DFT results

TaFeSn2O6 [Fm-3m] / DFT-PBEsol (remark: not the ground state) / lattice parameter along the a axis: 7.937 Å / mass density: 7.576 g/cc / nearest-neighbor distance averaged over all atoms: 2.145 Å
BiAgK2 [Cmcm], -1.5% uniaxial strain along [100] / DFT-PBE / lattice parameter along the a axis: 10.62 Å / b: 8.500 Å / c-axis length: 6.484 Å / mass density: 4.481 g/cc / nearest-neighbor distance averaged over all atoms: 3.215 Å / minimum distance from Bi to its nearest neighbors: 2.822 Å
MoZrN2 [R-3m] / DFT-PBE / lattice parameter along the a axis: 3.198 Å / c-axis length: 15.04 Å / mass density: 8.049 g/cc / nearest-neighbor distance averaged over all atoms: 2.228 Å / minimum distance from Zr to its nearest neighbors: 2.238 Å / maximum first-shell bond length around zirconium: 2.238 Å
Ge7C [P-43m] / DFT-PBEsol / lattice parameter along the a axis: 5.413 Å / mass density: 5.448 g/cc / nearest-neighbor distance averaged over all atoms: 2.229 Å / minimum distance from C to its nearest neighbors: 2.105 Å / maximum first-shell bond length around carbon: 2.105 Å
Al2Ti [Cmmm] / DFT (LDA) / lattice parameter along the a axis: 3.871 Å / b: 11.97 Å / c-axis length: 3.933 Å / mass density: 3.713 g/cc / nearest-neighbor distance averaged over all atoms: 2.688 Å [expt.: a = 3.959, b = 12.094, c = 4.032 Å (diffraction, on the paper's own axes); Al2Ti (I41/amd): density = 3.512 g/cm³ (X-ray density)]
ErLiSe2 [R-3m], -1.2% biaxial strain in the (0001) plane / DFT-PBE / lattice parameter along the a axis: 4.035 Å / c-axis length: 19.37 Å / mass density: 6.059 g/cc / nearest-neighbor distance averaged over all atoms: 2.827 Å / minimum distance from Er to its nearest neighbors: 2.849 Å / maximum first-shell bond length around erbium: 2.849 Å
Cd4ZnSe4Te [R3m], +1% uniaxial strain along [0001] / DFT-PBE / lattice parameter along the a axis: 4.362 Å / c-axis length: 54.41 Å / mass density: 5.326 g/cc / nearest-neighbor distance averaged over all atoms: 2.650 Å / minimum distance from Cd to its nearest neighbors: 2.678 Å / maximum first-shell bond length around cadmium: 2.861 Å
BiSb3Te6 [Pm] / PBE+D3(BJ) / lattice parameter along the a axis: 7.455 Å / b: 4.299 Å / c-axis length: 10.30 Å / mass density: 6.945 g/cc / nearest-neighbor distance averaged over all atoms: 3.030 Å / lattice parameter β (conventional cell): 104.0 degrees
SnGaP2 [R-3m], at 7.5 GPa / DFT-r2SCAN / lattice parameter along the a axis: 3.684 Å / c-axis length: 18.02 Å / mass density: 5.890 g/cc / nearest-neighbor distance averaged over all atoms: 2.572 Å / average distance from the P site to its 6 nearest neighbors: 2.605 Å
SnGeO4 [P2/c], -3.6% biaxial strain in the (100) plane / DFT-r2SCAN / lattice parameter along the a axis: 4.714 Å / b: 5.317 Å / c-axis length: 4.811 Å / mass density: 7.040 g/cc / nearest-neighbor distance averaged over all atoms: 1.877 Å / minimum distance from O to its nearest neighbors: 1.829 Å
TaYS2 [R-3m] / DFT-PBE / lattice parameter along the a axis: 3.810 Å / c-axis length: 17.41 Å / mass density: 7.599 g/cc / nearest-neighbor distance averaged over all atoms: 2.598 Å
t-ZrO2, at 2 GPa / DFT-PBE / lattice parameter along the a axis: 3.612 Å / c-axis length: 5.247 Å / mass density: 5.978 g/cc / nearest-neighbor distance averaged over all atoms: 2.079 Å / minimum distance from O to its nearest neighbors: 2.079 Å / maximum first-shell bond length around oxygen: 2.079 Å [expt.: ZrO2 (P42/nmc) at ambient pressure: a = 3.596, c = 5.177 Å (diffraction); ZrO2 (tetragonal, P42/nmc) at ambient pressure: density = 6.1 g/cm³]
PbFCl-type CaHBr / PBE+D3(BJ) / lattice parameter along the a axis: 3.824 Å / c-axis length: 7.778 Å / mass density: 3.532 g/cc / nearest-neighbor distance averaged over all atoms: 2.532 Å / minimum distance from Ca to its nearest neighbors: 2.296 Å / maximum first-shell bond length around calcium: 2.296 Å [expt.: a = 3.85, c = 7.859 Å (PbFCl type), density = 3.38 g/cm³ (PbClF type, 298 K)]
Zn3SiO5 [P4/nmm], +1% biaxial strain in the (001) plane / DFT-PBE / lattice parameter along the a axis: 6.530 Å / c-axis length: 4.688 Å / mass density: 5.054 g/cc / nearest-neighbor distance averaged over all atoms: 1.814 Å / minimum distance from Zn to its nearest neighbors: 1.914 Å / maximum first-shell bond length around zinc: 2.405 Å
VNb5N3 [Cm], -0.75% biaxial strain in the (001) plane / DFT-PBE / lattice parameter along the a axis: 5.197 Å / b: 9.051 Å / c-axis length: 4.958 Å / mass density: 7.941 g/cc / nearest-neighbor distance averaged over all atoms: 2.099 Å / minimum distance from Nb to its nearest neighbors: 2.123 Å
Cr2IrSr3O9 [C2/c] / PBE+U / lattice parameter along the a axis: 5.617 Å / b: 9.736 Å / c-axis length: 13.90 Å / lattice parameter β (conventional cell): 92.20 degrees
bcc Ta / DFT-r2SCAN / lattice parameter along the a axis: 3.308 Å / mass density: 16.60 g/cc / nearest-neighbor distance averaged over all atoms: 2.865 Å / minimum distance from Ta to any other atom: 2.865 Å [expt.: a = 3.31 Å (bcc), density = 16.6 g/cm³ (bulk)]
In4Te2SeS [I-4m2], +4.5% biaxial strain in the (001) plane / DFT-PBEsol / lattice parameter along the a axis: 6.240 Å / c-axis length: 11.49 Å / mass density: 6.127 g/cc / nearest-neighbor distance averaged over all atoms: 2.798 Å / minimum distance from Te to its nearest neighbors: 2.979 Å / maximum first-shell bond length around tellurium: 3.126 Å
TiZrO4 [P2_1/m] / DFT-PBEsol / lattice parameter along the a axis: 6.176 Å / b: 3.623 Å / c-axis length: 6.685 Å / mass density: 4.954 g/cc / nearest-neighbor distance averaged over all atoms: 1.905 Å / lattice parameter β (conventional cell): 114.5 degrees [expt.: TiZrO4 (orthorhombic, Pbcn): density = 5.15 g/cm³ (theoretical density from unit cell)]
Cu3Co2 [R-3m], +3% biaxial strain in the (0001) plane / DFT-PBEsol / lattice parameter along the a axis: 2.544 Å / c-axis length: 30.49 Å / mass density: 8.989 g/cc / nearest-neighbor distance averaged over all atoms: 2.501 Å / minimum distance from Cu to its nearest neighbors: 2.500 Å / maximum first-shell bond length around copper: 2.544 Å
Ge5SiN8 [R-3m] / DFT-PBEsol / lattice parameter along the a axis: 5.765 Å / c-axis length: 14.10 Å / mass density: 6.180 g/cc / nearest-neighbor distance averaged over all atoms: 1.907 Å
Al3B5As8 [Pm] / PBE+D3(BJ) / lattice parameter along the a axis: 6.191 Å / b: 3.293 Å / c-axis length: 12.77 Å / mass density: 4.706 g/cc / nearest-neighbor distance averaged over all atoms: 2.076 Å / lattice parameter β (conventional cell): 95.57 degrees
Sn2Ti2S5Te3 [Pm], +2.4% biaxial strain in the (001) plane / PBE+D3(BJ) / lattice parameter along the a axis: 6.646 Å / b: 3.709 Å / c-axis length: 11.84 Å / mass density: 4.985 g/cc / nearest-neighbor distance averaged over all atoms: 2.571 Å / minimum distance from Ti to its nearest neighbors: 2.374 Å
In5BN4P2 [P3m1], +1% biaxial strain in the (0001) plane / DFT-PBEsol / lattice parameter along the a axis: 3.581 Å / c-axis length: 17.94 Å / mass density: 5.856 g/cc / nearest-neighbor distance averaged over all atoms: 2.081 Å / minimum distance from N to its nearest neighbors: 1.541 Å / maximum first-shell bond length around nitrogen: 2.196 Å
LiSrTiH6 [F-43m] / DFT-PBEsol / lattice parameter along the a axis: 7.574 Å / mass density: 2.269 g/cc / nearest-neighbor distance averaged over all atoms: 1.952 Å / minimum distance from Li to its nearest neighbors: 1.937 Å / maximum first-shell bond length around lithium: 1.937 Å
BiCuLi2 [Fm-3m] / DFT-PBEsol / lattice parameter along the a axis: 6.406 Å / mass density: 7.237 g/cc / nearest-neighbor distance averaged over all atoms: 2.774 Å / minimum distance from Li to its nearest neighbors: 2.774 Å / maximum first-shell bond length around lithium: 2.774 Å
CrVTaC [P-3m1], at 12 GPa / DFT (LDA) / lattice parameter along the a axis: 2.900 Å / c-axis length: 12.37 Å / mass density: 10.91 g/cc / nearest-neighbor distance averaged over all atoms: 2.163 Å / minimum distance from Ta to its nearest neighbors: 2.134 Å / maximum first-shell bond length around tantalum: 2.134 Å
Zr2Hf2CN3 [R-3m], +3% biaxial strain in the (0001) plane / DFT-PBE / lattice parameter along the a axis: 3.348 Å / c-axis length: 31.22 Å / mass density: 9.752 g/cc / nearest-neighbor distance averaged over all atoms: 2.302 Å / minimum distance from C to its nearest neighbors: 2.327 Å / maximum first-shell bond length around carbon: 2.327 Å
AlZn [Cm], -0.5% biaxial strain in the (001) plane / DFT-PBE / lattice parameter along the a axis: 9.329 Å / b: 2.819 Å / c-axis length: 7.953 Å / mass density: 4.843 g/cc / nearest-neighbor distance averaged over all atoms: 2.798 Å / minimum distance from Zn to its nearest neighbors: 2.781 Å
NiNbS4 [P-6m2], +1.2% biaxial strain in the (0001) plane / PBE+D3(BJ) / lattice parameter along the a axis: 3.408 Å / c-axis length: 10.73 Å / mass density: 4.303 g/cc / nearest-neighbor distance averaged over all atoms: 2.345 Å / minimum distance from Ni to its nearest neighbors: 2.249 Å / maximum first-shell bond length around nickel: 2.249 Å
HfNbTi2O8 [Cm], +1.5% biaxial strain in the (001) plane / DFT-PBEsol / lattice parameter along the a axis: 12.80 Å / b: 3.926 Å / c-axis length: 6.612 Å / mass density: 5.187 g/cc / nearest-neighbor distance averaged over all atoms: 1.910 Å / minimum distance from O to its nearest neighbors: 1.788 Å
MoSnS3Se [P3m1], at 3 GPa / rVV10 / lattice parameter along the a axis: 3.537 Å / c-axis length: 11.41 Å / mass density: 5.235 g/cc / nearest-neighbor distance averaged over all atoms: 2.542 Å / minimum distance from S to its nearest neighbors: 2.487 Å / maximum first-shell bond length around sulfur: 2.561 Å